## orthorhombic CaZrO3 in Pnma, +2.4% biaxial strain in the (010) plane
rigid-ion Morse (force field) results
volume per atom: 13.4 Å^3/atom
observed: unstrained CaZrO3 (Pnma): volume 12.87 Å³/atom (diffraction)

## Ni₅Pt in P6̄2m
SevenNet-0 (machine-learned potential) results
K_0: 221 GPa

## cubic perovskite potassium trifluoromagnesate
PBEsol+D3 results
volume per atom: 12.7 Å^3/atom
observed: volume 12.70 Å³/atom (diffraction)

## krypton (Kr) in Fm3̄m, at a pressure of 4 GPa
r²SCAN+D3(BJ) results
m_e*: 0.37 m_0
observed: Kr (solid, Fm-3m) at ambient pressure: electron mass 0.5 m_e (from Wannier series of methyl iodide impurity, impurity absorption spectra)

## AgAuNi₂Sn₄ in P2/m
r²SCAN+rVV10 results
volume per atom: 19.3 Å^3/atom

## Al₅C₃N in P6₃mc
r²SCANh results
theoretical smallest valence-to-conduction band gap at the same k-point: 2.523 eV

## Al₂C₂Cr₃Mo in P3m1
AM05 results
volume per atom: 11.4 Å^3/atom

## C₂SiTa in Pmm2, at the lattice parameters of GeSiC₂
r²SCAN results
mean NN distance: 1.791 Å
average nearest-neighbor distance at the 2-coordinate Ta site: 2.121 Å

## ordered AgBSTe₀.₅Se₀.₅ in C2
PBEsol results
volume per atom: 17.9 Å^3/atom

## O₄TiV in I4₁md
r²SCAN results
density of states N(E) averaged over approximately E_F ± 0.4 eV: 0.285 states/eV per atom
spin polarization around the Fermi energy: 99.73 %
largest local magnetic moment (spin contribution): 1.039 μ_B

## Au₁₂CuZn₃ in Im3̄m, biaxially strained by +1.2% in the (001) plane
PBEsol results
strain energy E_s: 1.222 meV atom⁻¹
mean in-plane stress (negative in compression): 0.750 GPa

## MnFe3N4 in Pc
r²SCAN results
theoretical density: 6.179 g/cm3
mean NN distance: 1.807 Å
lattice constant a: 5.139 Å
unit-cell edge length b: 5.985 Å
c: 5.144 Å
β (conventional cell): 108.9 degrees

## NiPtSn₈ in C222
MGGAC results
density of states N(E) averaged over approximately E_F ± 0.2 eV: 0.355 states/eV per atom

## AgCuS₄SiZn in I4̄
r²SCAN results
hole effective mass (harmonic mean over directions): 0.594 m_0

## C₄Cl₄S₃ in P1̄, at a pressure of 4.5 GPa
r²SCAN+D3(BJ) results
lattice constant a: 6.955 Å
unit-cell edge length b: 7.383 Å
c: 8.349 Å
theoretical density: 2.542 g/cm3
mean NN distance: 1.649 Å
minimum first-shell distance around Cl: 1.683 Å

## Pb₂Rh in Fm3̄m
LDA results
volume per atom: 23.4 Å^3/atom
observed: Pb2Rh (I4/mcm): volume 21.64 Å³/atom (diffraction)

## AuSr₄Zn₃ in Pmm2
SevenNet-0 (machine-learned potential) results
K_0: 23 GPa

## AlBiHRb in R3m
MS2 results
theoretical smallest valence-to-conduction band gap at the same k-point: 1.090 eV

## titanium(IV) oxide (TiO₂) in I4₁/a, at the lattice parameters of NbO₂
r²SCAN results
m_e*: 1.32 m_0
observed: unstrained TiO2 (anatase, I41/amd): electron mass 1 m_e (approximate)

## Hf₂MoN₆Nb₃ in Amm2
r²SCAN results
volume per atom: 10.8 Å^3/atom

## GeTe in Pm-3m
LDA results
density of states N(E) averaged over approximately E_F ± 0.2 eV: 0.632 states/eV per atom
mean carrier speed at the Fermi energy: 9.513 10⁵ m/s

## Ag₃Ga₂S₆Tl in I4̄
PBEsol results
volume per atom: 22.2 Å^3/atom

## Au in Fm-3m, +2.4% uniaxial strain along [110]
MS1 results
remark: doubtful: the k-mesh, or the interpolation on it, may be too coarse
strain energy E_s: -1.330 meV atom⁻¹
σ_uniaxial (tensile > 0): -0.423 GPa

## Rb4BeAsP in R3m
HSE06 results
volume per atom: 37.6 Å^3/atom

## In₅RuY in P4/mmm
PET-OMat-S (machine-learned potential) results
volume per atom: 23.5 Å^3/atom

## Au₆HfPd in C2
MS1 results
density of states N(E) averaged over approximately E_F ± 0.4 eV: 0.399 states/eV per atom

## AsPt₅Y in P4/mmm
r²SCAN results
K_0: 192 GPa

## As₆GaIn₆Sb in R3m
PBEsol results
ΔH_f: -0.16 eV atom⁻¹

## C5H9NO3S in P1, at 1.5 GPa
rVV10 results
volume per atom: 8.5 Å^3/atom
observed: C5H9NO3S (P1) at ambient pressure: volume 9.70 Å³/atom (298 K, diffraction)

## AsTe in Fm3̄m, uniaxial strain ∥ [001]: -0.5%
HSE06 results
density of states N(E) averaged over approximately E_F ± 0.2 eV: 0.466 states/eV per atom
mean carrier speed at the Fermi energy: 16.46 10⁵ m/s
strain energy E_s: 0.120 meV atom⁻¹
σ_uniaxial (tensile > 0): -0.539 GPa

## AlLa₂O₂ in I4/mmm, at the lattice parameters of La₂InO₂
PBEsol results
density of states N(E) averaged over approximately E_F ± 0.2 eV: 1.016 states/eV per atom

## Au₃Bi₂KRb₂ in R3̄m, shear strain of +4.5% between the [0001] and [112̄0] directions
WC results
theoretical smallest valence-to-conduction band gap at the same k-point: 1.109 eV